Computed values

Formula, Symmetry, System, Functional, Remark, Result, lab value
CsCl-type TmAu, Pm-3m, -, revPBE+D3, -, volume per atom 21.3 Å³ per atom, volume 21.80 Å³/atom (diffraction)
NbS2Cl2, "C2/m, No. 12", -, vdW-DF2, -, computed VBM–CBM gap 1.35 eV, "band gap 1.89 eV (single crystal, 298 K, indirect, optical absorption)"
ε-tellurium tetraiodide, -, -, BLYP, it relaxed far from the starting structure, volume per atom 200.4 Å³ per atom, -
wurtzite zinc sulphide, "P63mc, No. 186", -, GGA-PBE, -, lattice parameter a 3.850 angstrom; lattice parameter c 6.310 angstrom, "a = 3.82, c = 6.238 Å (wurtzite)"
manganese phosphorus trisulfide, "C2/m, No. 12", -, GGA-PBE, -, lattice parameter a 6.059 angstrom; b-axis lattice constant 10.497 angstrom; lattice parameter c 7.741 angstrom, "a = 6.05, b = 10.52, c = 6.8 Å (monoclinic layered, powder, 300 K, diffraction, on the paper's own axes)"
V2CAs MAX phase, -, -, BLYP, -, lattice parameter a 3.170 angstrom; lattice parameter c 11.471 angstrom, "a = 3.11, c = 11.3 Å (MAX phase)"
alpha-cadmium arsenide, "I41/acd, No. 142", -, DFT-LDA, -, lattice parameter a 12.432 angstrom; lattice parameter c 25.143 angstrom, "a = 12.633, c = 25.427 Å (100 K, diffraction)"
rock-salt strontium selenide, -, -, r²SCAN, -, rigidity modulus μ of the isotropic aggregate 29.9 GPa; polycrystalline Young's modulus E 73.4 GPa; ν_iso 0.226; elastic stiffness constant C11 103 GPa; elastic stiffness constant C12 15.4 GPa; elastic stiffness constant C13 15.4 GPa, -
Ba4Ag3Ge20, "Pm-3n, No. 223", -, r2SCAN+D3, -, lattice parameter a 10.816 angstrom, a = 10.84 Å (diffraction)
Tb4GaSbS9, "Aea2, No. 41", single point on the r2SCAN geometry, r2SCANh, 4f levels left out, computed minimum direct band gap 3.21 eV, band gap 2.44 eV (orthorhombic)
BaTe4O9, C2/c, -, r2SCAN+rVV10, -, static k value 18.5, "BaTe4O9 (monoclinic): static permittivity 17.5 (ceramic, microwave frequency)"
zinc chromite, "Fd-3m, No. 227", -, PBE0, -, μ_spin(Cr) 2.45 μ_B, -
PbFeO(BO3), "Pnma, No. 62", -, "r2SCAN, Reuss's bound, as under hydrostatic pressure", -, B_0 54 GPa, -
rock-salt MnO, Fm-3m, -, r2SCAN+D4, -, lattice parameter a 4.403 angstrom, a = 4.43 Å (cubic)
Laves phase CsBi2, -, -, rev-vdW-DF2, -, longitudinal wave velocity v_l 2.40 km/s; transverse acoustic velocity 1.21 km/s; characteristic Debye temperature Θ 119 K, "Debye temperature 123 K (single crystal, calorimetric, low-temperature specific heat)"
chalcopyrite silver aluminium sulfide, -, -, B3LYP, -, computed minimum direct band gap 3.41 eV, band gap 3.13 eV (chalcopyrite)